Simulation summary

* hexagonal Ir6MoMn (P-6m2), superlattice, 1/1 stacking: LDA computed band gap 0.00 eV
* eta-Sn4Au (Ccce): HSE (remark: doubtful: it includes the strain energy of another functional's geometry) formation energy 0.00 eV/atom; vs lab value: Sn4Au (Aea2): formation enthalpy = -39.5 kJ/mol (solution calorimetry)
* CrMnO4 (Cmcm): r²SCAN (remark: not the ground state) lattice constant a 5.560 Å, lattice constant b 8.208 Å, lattice constant c 6.400 Å, density 3.887 g/cm³, mean distance to the nearest neighbour 1.716 Å, mean distance from Cr to its 4 nearest neighbours 1.665 Å; vs lab value: a = 5.588, b = 8.457, c = 6.521 Å (298 K, diffraction, on the paper's own axes)
* SnHgSe2, sheet, two layers, parallel, Se over Se: HISS (remark: doubtful) electron affinity 4.18 eV
* orthorhombic IrNbSi (Pnma): r²SCAN density of states within about 0.4 eV of the Fermi level 0.333 states/eV per atom
* tetragonal GaCdNiCo2CuFe2 (P-4m2), superlattice, 2/2 stacking: SevenNet-l3i5 (machine-learned potential) formation energy 0.00 eV/atom
* HfLi2Au2Hg (Cm): GGA-PBEsol formation energy -0.35 eV/atom
* hexagonal BiAuCa (P63mc): r²SCAN lattice constant a 4.809 Å, lattice constant c 7.869 Å, density 9.400 g/cm³, mean distance to the nearest neighbour 2.961 Å, mean distance from Ca to its 14 nearest neighbours 3.496 Å
* VFe2NiPt (P2/c), 2 + 2 superlattice: GGA-PBEsol (remark: doubtful) volume 12.1 Å³/atom
* PdNi3 (P63/mmc): EAM (force field) bulk modulus 147 GPa
* orthorhombic Pd3Cu3Co2 (Pmmm), superlattice, 1/1 stacking: HISS net magnetic moment 0.61 μB/atom
* tetragonal Co8Fe2WNb (P-4m2), superlattice, 2/2 stacking: r²SCAN computed band gap 0.00 eV
* cubic AuW3 (Pm-3n): HSE computed band gap 0.00 eV
* BaInSnH (P3m1): SevenNet-l3i5 (machine-learned potential) bulk modulus 33 GPa
* monoclinic PtCuSc3 (P2/c), superlattice, 2/2 stacking: PET-MAD-S 1.6 (machine-learned potential) volume 20.1 Å³/atom
* Rb2SrCaAsP (Pm), 2 + 2 superlattice: GGA-PBEsol mean electron effective mass 0.24 m_e